We ran PBEsol+D3(BJ) on Ga substituting for Cd in wurtzite CdS [P63mc] (1 in 18) (remark: doubtful: it includes the strain energy of another functional's geometry) and found that its substitution energy is 0.6 eV.
When the (11-20) facet of ordered Sr$_{0.5}$Ca$_{0.5}$O [P-6m2, No. 187] (6.8 Å thick film) is calculated with PBE+D3(BJ), the ionization potential is 2.2 eV.
When the (0 1 0) facet of MoHf [Cmmm, No. 65] (7.4 Å thick film) is calculated with optB86b-vdW, the density of states within about 0.2 eV of the Fermi level is 1.291 states/eV per atom.
When Ge2SnSiO8 [Immm] is calculated with MS2, the hole mass (harmonic mean over directions) is 1.357 m_e.
When a H-for-O substitution in Ge$_2$N$_2$O [Cmc2$_1$, No. 36] (25% H-doped) is calculated with r²SCAN, the net spin moment of the cell is 1 μB and the largest spin moment on one atom is 0.194 μB.
When a nanosheet of ordered W$_{0.5}$Mo$_{0.5}$Te$_2$ [Pmn2$_1$, No. 31] (2L) is calculated with MACE-MPA-0 (machine-learned potential) (remark: doubtful: it includes the strain energy of another functional's geometry), the cleavage energy is -0.1 J/m2.
When the (100) surface of AgCoAl [I4mm] (4.3 Å film) is calculated with GGA-PBE (remark: doubtful: it includes the strain energy of another functional's geometry), the surface energy is 1.7 J/m2.
We ran MACE-MPA-0+D3(BJ) (machine-learned potential) on neutral Sb on the Se site (3-fold site) in Sb$_2$Se$_3$ [Pnma, No. 62] (40-atom supercell, Se-rich conditions) and found that its formation energy is 1.7 eV.
We ran WC on the (1 0 0) facet of FeLiP [P4/nmm, No. 129] (3.7 Å thick film) and found that its work function is 4.0 eV.
When the (1 0 0) facet of BiSr$_2$Cs$_5$Sb$_2$ [I4mm, No. 107] (12.0 Å thick film) is calculated with GGA-PBEsol, the electron affinity is 2.0 eV.
When the (110) surface of GaP (F-43m) is measured, the electron affinity is 3.74 eV ((110) face, photoemission ionisation energy less the band gap). When the (1 1 0) facet of 3C-GaP (15.6 Å thick film) is calculated with HSE06@PBE, the electron affinity is 3.9 eV.
We ran vdW-DF-C09 on MnP-type NiSi [Pnma, No. 62] and found that its density of states within about 0.4 eV of the Fermi level is 0.284 states/eV per atom.
As measured, undoped MgSc2S4 (Fd-3m) has a band gap of 3.0 eV (powder, 300 K, optical). When Ti substituting for Sc in MgSc2S4 [I41/amd] (1 in 8) is calculated with LDA (remark: doubtful: the moment doesn't fit the electron count, so bands are partly filled on this k-mesh), the computed widest gap near the Fermi level is 1.030 eV and the computed gap between filled and empty levels is 0.000 eV.
When Hf$_2$TiSi$_6$ [C222, No. 21] is calculated with GGA-PBEsol, the lattice constant a is 4.822 Å, the lattice constant b is 8.431 Å and the lattice constant c is 6.724 Å.
We ran MACE-MPA-0 (machine-learned potential) on ordered Ge$_{0.5}$SiSn$_{0.5}$C [I-4m2, No. 119] (remark: doubtful: it relaxed to a cell whose proportions differ from the given one's by over 8%) and found that its bulk modulus is 115 GPa.
Experimentally, SnO2 (P42/mnm) has a band gap of 3.6 eV (n-type). When the (0 0 1) facet of rutile SnO$_2$ (9.6 Å thick film) is calculated with HSE06@PBE, the computed smallest direct gap is 2.250 eV.